Simulation summary

Task: estimate the r2SCAN result for α-Al2O3.
Answer: volume 8.5 Å³/atom
Experiment gives it a volume of 8.50 Å³/atom (diffraction).

Q: What does r2SCAN0 give for B3 Na1 O5 (P21/c)?
A: The volume is 10.9 Å³/atom.
Experimentally, it has a volume of 11.12 Å³/atom (diffraction).

Q: What does PBE give for CeRhAs (Pnma)?
A: The volume is 20.3 Å³/atom.
Measurements on it find a volume of 19.92 Å³/atom (diffraction).

Task: estimate the HSE06 result for AlSb (F-43m).
Answer: volume 29.4 Å³/atom
In the lab, AlSb (F-43m) shows a volume of 28.86 Å³/atom (diffraction).